| Formula | Symmetry | System | Theory | Remark | Result |
|---|---|---|---|---|---|
| Ag4(AsO4)Cl | I-4 | - | a fit to the RPA's screening (on r²SCAN's bands) | - | screening parameter μ 1.35 Å⁻¹ |
| NaRa2IO6 | #166 | - | r2SCAN | the crystal is unstable | energy required to liberate one O2 molecule 3.09 eV per molecule |
| monoclinic La2NiMnO6 | - | pH: 7 | a Pourbaix diagram (r²SCAN+U, with tabulated energies of ions and oxides) | - | energy above the Pourbaix hull at pH = 7 and E = 1.23 V 0.09 eV atom⁻¹; mole fraction of constituent elements other than O and H leached or evolved as gas at 1.23 V, pH 7 50 %; PBR based on oxygen-containing solid products (pH 7, 1.23 V) 0.4 |
| L21 Cu2TiIn | - | - | the RPA on formation and cohesion (on PBEsol's orbitals) | from hcp Ti and fcc In | formation energy E_f at the RPA level -0.18 eV atom⁻¹ |